Formula; Symmetry; Method; Remark; Result; experiment
CsCu2BrCl2; P2_1/m; r2SCAN+rVV10; -; "effective mass of electrons at an angle of 2° to the crystallographic a axis 0.40 m_0; electron m* (∥ b) 0.44 m_0; conduction-band effective mass at 2° from the normal to the (001) plane 0.46 m_0"; -
HgTl2Pb2; I4/mmm; r2SCAN; -; DOS at the Fermi level (SOC included) 0.37 per eV per atom; -
Ca2LaPaS6; R3; r2SCAN+rVV10; -; calculated band-gap energy 2.32 eV; -
Y8GaGe3Se4; R-3m; r2SCAN+rVV10; -; "Ge quadrupolar coupling constant CQ (absolute value) 20.3 MHz; highest Ge NQR frequency 3.36 MHz"; -
CsAg2YCl6; R3; r2SCAN+rVV10; -; valence-band separation Ev1 − Ev2 0.00 eV; -
La3Se4; I-43d; r2SCAN+rVV10; metallic, and in good metals electrons carry most of the heat; "r²SCAN Wiedemann-Franz electronic thermal conductivity κel at 300 K 2.1 W m⁻¹ K⁻¹; B/G 2.62; longitudinal elastic wave velocity (vl) 4.08 km/s; speed of sound (transverse waves) 2.05 km/s; Debye-averaged speed of sound 2.30 km/s; ΘD 230 K; minimum phonon thermal conductivity 0.51 W m⁻¹ K⁻¹"; Debye temperature = 201 K (calorimetric, low-temperature heat capacity)
SrLaAg2Ge2; P-3m1; r2SCAN; -; "Im ε_inter at ħω = 0.5 eV 31; Im ε_inter at ħω = 0.75 eV 22; Im ε_inter at ħω = 1 eV 17; Im ε_inter at ħω = 1.25 eV 26; Im ε_inter at ħω = 1.5 eV 20; Im ε_inter at ħω = 2 eV 16"; -
NaInGe2O6 pyroxene; -; r2SCAN; -; elastic constant C46 6.2 GPa; -